WMoCo6 (P4/mmm) was studied in RPBE, where its density of states within about 0.2 eV of the Fermi level equals 0.660 states/eV per atom, its spin polarisation near the Fermi level equals -19.68 % and its largest spin moment on one atom equals 0.369 μB.
Within DFT-r2SCAN, cesium oxide (Cs₂O) (R3̄m) (remark: doubtful) is found to have a hole mass (harmonic mean over directions) of 3.737 m_e.
Within PET-MAD-S 1.6 (machine-learned potential), GePb₃C₄ (R3m) is found to have a volume of 17.2 Å³/atom.
Within MACE-MPA-0 (machine-learned potential), ZnSnO2 (P4mm) (remark: doubtful: it includes the strain energy of another functional's geometry) is found to have a formation energy of -1.24 eV/atom.
CoPt₂NiSi₄ (cobalt platinum nickel silicide) (Pm) (-3% equibiaxial strain in (010), other strain components zero) was studied in DFT-r2SCAN, where its mean distance to the nearest neighbour equals 2.279 Å, its shortest distance from Pt to its first shell of neighbours equals 2.384 Å and its longest distance from Pt to its first shell of neighbours equals 2.835 Å.
the Ru-Co-Cu compound RuCo₄Cu (C2/m) (+1.2% axial strain in the [100] direction) was studied in DFT-PBE, where its volume equals 11.7 Å³/atom.
Within r2SCAN+rVV10, ordered W₀.₂₅Mo₀.₇₅S₂ (Pmm2) (remark: doubtful) is found to have a mean electron effective mass of 0.70 m_e.
Within GFN1-xTB (tight binding), WSSe (P3m1) is found to have an energy relative to the P-6m2 order with 30% unlike pairs of 14.72 meV/atom.
Within SCAN, InAlN₂O₈ (C2) is found to have a mean electron effective mass of 0.62 m_e.
SnZrO3 (Pm-3m) was studied in DFT-PBE, where its theoretical band gap equals 1.77 eV.
As measured, LiI (P63mc) has an optical gap of 6.12 eV (film, exciton spectrum). hexagonal lithium iodide (+2.4% equibiaxial strain in (0001), other strain components zero) was studied in HSE06@PBE, where its theoretical band gap equals 5.08 eV.
the Ce-Al-Sn compound CeAlSn (I4₁md) (-2.4% equibiaxial strain in (001)) was studied in DFT-PBEsol, where its lattice constant a equals 4.248 Å, its lattice constant c equals 16.08 Å, its density equals 6.544 g/cm³, its mean distance to the nearest neighbour equals 2.794 Å, its shortest distance from Ce to its first shell of neighbours equals 3.265 Å and its longest distance from Ce to its first shell of neighbours equals 3.466 Å.
Within PET-OMAD-S (machine-learned potential), Sn3SiC4 (P-43m) (+1.5% biaxial strain in the (001) plane) is found to have a volume of 14.6 Å³/atom.
GaAl3O6 (R32) (R32 order with 38% unlike pairs) was studied in MACE-MPA-0+D3(BJ) (machine-learned potential), where its volume equals 8.9 Å³/atom.
Within HSE06@PBE, In₃GaTe₂Se₂ (P3m1) (remark: doubtful: a single step from semilocal orbitals may not be sound here) is found to have a theoretical band gap of 0.00 eV.
Zr3Si3N8 (C2) was studied in PET-OMAD-S+D3(BJ) (machine-learned potential), where its bulk modulus equals 173 GPa.
ordered HgS₀.₆Te₀.₄ (I4/mmm) was studied in PET-OMat-S (machine-learned potential), where its volume equals 25.5 Å³/atom.
In₇P₅As₂ (C2) (C2-ordered, unlike-pair fraction 48%) was studied in GFN1-xTB (tight binding), where its volume equals 27.0 Å³/atom.
Within DFT-PBEsol, Ta2W3VC6 (Cm) (-1% biaxial strain in the (010) plane) is found to have a density of states within about 0.4 eV of the Fermi level of 0.525 states/eV per atom, an energy relative to the unstrained cell of 5.691 meV/atom and a mean in-plane stress, positive in tension of -7.995 GPa.
Sb₂SSeI₂ (Pmn2₁) (-2.4% axial strain in the [010] direction) was studied in PBE+D4, where its hole mass (harmonic mean over directions) equals 0.956 m_e.
Experimentally, LiAuSb (F-43m) has a = 6.328 Å (ordered ternary Zintl phase, fcc). half-Heusler LiAuSb was studied in DFT (LDA), where its lattice constant a equals 6.261 Å, its density equals 8.812 g/cm³ and its mean distance to the nearest neighbour equals 2.711 Å.
Within DFT-PBEsol, Rb4TiPtBr12 (P-3m1) is found to have a theoretical smallest direct gap of 1.293 eV.
Within DFT-r2SCAN, a freestanding sheet of titanium disulfide (TiS₂) (lattice parameters set to VS₂ values) (remark: doubtful) is found to have a work function of 5.78 eV.
KCdSb (potassium cadmium antimonide) (P4/nmm) was studied in B3LYP, where its theoretical band gap equals 0.00 eV.
ZrWMo₄N₆ (zirconium tungsten molybdenum nitride) (P3m1) (at a pressure of 4 GPa) was studied in DFT-PBEsol, where its change in volume equals -1.104 %.
Rb₃Cr₅O₉ (rubidium chromium oxide) (P31m) was studied in DFT-r2SCAN, where its net magnetic moment equals 0.88 μB/atom.
Experimentally, PbS (phase not stated) has a band gap of 0.41 eV (bulk value). Within LDA (VWN), lead sulfide (PbS) (P6₃mc) is found to have a theoretical band gap of 0.18 eV.
TiAl (P4/nmm) (-1.5% uniaxial strain along [100]) was studied in MEAM (force field), where its lowest optical phonon at the zone centre (negative if imaginary) equals 92.36 cm⁻¹.
Within MACE-MPA-0 (machine-learned potential), the Nb-Co-Cu-Al compound Nb₃Co₃Cu₂Al₄ (C222) (remark: without LO-TO splitting) is found to have a highest zone-center phonon frequency of 349 cm-1.
GeSc₂Te₄ (I4̄m2) was studied in PET-OMAD-S (machine-learned potential), where its lowest optical phonon at the zone centre (negative if imaginary) equals -28.92 cm⁻¹.
B2 CeMg (Pm-3m) was studied in PET-OMat-S (machine-learned potential), where its shear modulus (Hill average) equals 18.68 GPa, its Young's modulus (Hill average) equals 45.94 GPa, its elastic constant C11 equals 34.69 GPa, its elastic constant C12 equals 25.08 GPa, its elastic constant C44 equals 41.98 GPa and its Poisson's ratio (Hill average) equals 0.229.
Within DFT-PBEsol, NaCr₂O₄ (sodium chromium oxide) (I4₁/amd) (lattice parameters set to NaMo₂O₄ values) (remark: doubtful: the average over energy may be far from the value at the Fermi level itself, and can even change the other way) is found to have a density of states within about 0.4 eV of the Fermi level of 0.562 states/eV per atom.